Simulation summary

* HfPZnZr₂ (Cmc2₁, #36): PET-OMAD-S (machine-learned potential) volume 19 Å³/atom
* Cu₂GaY₂ (C2/c, #15): PET-MAD-S 1.6 (machine-learned potential) volume 20 Å³/atom
* CCrMoN (P-3m1, #164): DFT (PBEsol) volume 9 Å³/atom
* Pt₂SSe₃SnTe₂ (Cm, #8): r2SCAN+D3(BJ) volume 25 Å³/atom
* Al₂BaMgSi (Imm2, #44): DFT (PBEsol) volume 23 Å³/atom
* AlAuTi (F-43m, #216): MS0 volume 18 Å³/atom
* Ge₃Sn (Cmcm, #63): r2SCAN+SOC volume 26 Å³/atom
* PdRh₂Ru (P4/mmm, #123): r2SCAN meta-GGA volume 14 Å³/atom
* cesium lead iodide dibromide (Cmc2₁, #36): PET-OMAD-S (machine-learned potential) volume 40 Å³/atom
* Hg₃PbTe₄ (Pm-3m, #221): DFT-LDA volume 27 Å³/atom
* alpha-sodium trioxovanadate(V): r2SCAN+D3(BJ) volume 13 Å³/atom; vs experimental value: NaVO3 (Cc): volume = 13.74 Å³/atom (diffraction)
* HfN₂Zr (P6₃/mmc, #194): r2SCAN meta-GGA volume 12 Å³/atom
* YTiGe (I4/mmm): DFT (PBEsol) volume 20 Å³/atom; vs experimental value: volume = 20.85 Å³/atom (diffraction)
* MgMnF4 (C2/c): HSE06 hybrid DFT volume 12 Å³/atom
* MgBeCd2Te4 (Cm): PET-OMat-S (machine-learned potential) volume 32 Å³/atom
* CuHfRhZn (F-43m, #216): MACE-MPA-0 (machine-learned potential) volume 15 Å³/atom